Computed values

PET-OMAD-S (machine-learned potential) predicts that AuPd in P6̄m2, #187 has a volume of 15.7 Å³/atom.
optB88-vdW predicts that Cs₂WO₂F₄ in C2/m, #12 has a volume of 18.9 Å³/atom.
DFT-r2SCAN predicts that FeSnF₆ in R3̄, #148 has a volume of 13.7 Å³/atom. As measured, it has a volume of 14.09 Å³/atom (diffraction).
DFT-r2SCAN gives HfP2 in P6/mmm a volume of 16.0 Å³/atom.
r2SCAN+D3(BJ)-ATM gives Zn6Ta3VO16 in Cm a volume of 11.8 Å³/atom.
r2SCAN+SOC gives In₂BNP₂ in Cm, #8 a volume of 17.1 Å³/atom.
DFT-PBEsol predicts that YIrAl4Si2 in P4/mmm has a volume of 17.5 Å³/atom.
SevenNet-l3i5 (machine-learned potential) predicts that NiRu₂ in P3̄m1, #164 has a volume of 13.4 Å³/atom.
DFT-HSE06 gives Pd2AgZn in Fm-3m (at 12 GPa) a volume of 14.2 Å³/atom.
rev-vdW-DF2 gives h-boron nitride in P6₃/mmc, #194 a volume of 8.9 Å³/atom. As measured, BN (P63/mmc) has a volume of 9.04 Å³/atom (diffraction).
PBEsol+U gives EuMg₆In₂ in P4/mmm, #123 a volume of 25.0 Å³/atom.
DFT-PBEsol gives PtCoSi2 in P21 a volume of 12.4 Å³/atom.
r2SCAN+rVV10 gives Rb₃NaCuI₅ in Imm2, #44 a volume of 38.0 Å³/atom.
HSEsol gives Mg6La4CdAg in Fmm2 a volume of 26.8 Å³/atom.
rev-vdW-DF2 predicts that ZrAuAl in P-6m2 has a volume of 18.5 Å³/atom.
optB86b-vdW gives Ga₃SbTe₂ in P3̄m1, #164 a volume of 24.8 Å³/atom.
r2SCAN0 gives dimagnesium silicide in Fm3̄m, #225 (-1% biaxial strain in the (111) plane) a volume of 20.6 Å³/atom. Experiment gives unstrained Mg2Si (Fm-3m) a volume of 21.34 Å³/atom (diffraction).
DFT-PBEsol gives ZnHfN₂ in R3̄m, #166 a volume of 13.6 Å³/atom.
BEEF-vdW gives lead disulfide in I4/mcm, #140 a volume of 24.8 Å³/atom.
PBEsol+D3(BJ) gives Cd₃Hg₂Zn₃S₈ in P3m1, #156 a volume of 22.2 Å³/atom.
SevenNet-0 (machine-learned potential) gives LuHfNbO₆ in P3̄1c, #163 a volume of 13.0 Å³/atom.
rev-vdW-DF2 gives gamma-InSe in R3m (-1.5% uniaxial strain along [1-100]) a volume of 29.7 Å³/atom.
PET-OMAD-S (machine-learned potential) predicts that Sn2Si3C4Ge in R3m has a volume of 14.4 Å³/atom.
DFT (LDA) gives lithium metagallate in I4̄2d, #122 a volume of 10.4 Å³/atom. In the lab, LiGaO2 (Pna21) shows a volume of 10.75 Å³/atom (diffraction).
DFT-PBEsol predicts that TaNbMo₂ in F4̄3m, #216 has a volume of 16.3 Å³/atom.
BEEF-vdW gives Ta2Mo in P4/mmm a volume of 17.4 Å³/atom.
vdW-DF-cx gives SrMgIn2 in Fm-3m a volume of 27.7 Å³/atom.
DFT-PBEsol predicts that stannite-type CZGeSe (-1.2% uniaxial strain along [100]) has a volume of 21.3 Å³/atom. When unstrained Cu2ZnGeSe4 (I-42m) is measured, the volume is 21.73 Å³/atom (diffraction).
DFT-HSE06 predicts that HfZrCo₂Zn in Imm2, #44 (+1.5% uniaxial strain along [010]) has a volume of 15.5 Å³/atom.
DFT-PBEsol predicts that Mg₅SSe₄ in I4/mmm, #139 (+0.75% biaxial strain in the (001) plane) has a volume of 19.9 Å³/atom.
DFT-PBEsol gives HfZr₃Ta₂N₆ in C2, #5 a volume of 11.2 Å³/atom.
DFT-r2SCAN gives FeAlGe in P4/nmm, #129 a volume of 14.1 Å³/atom.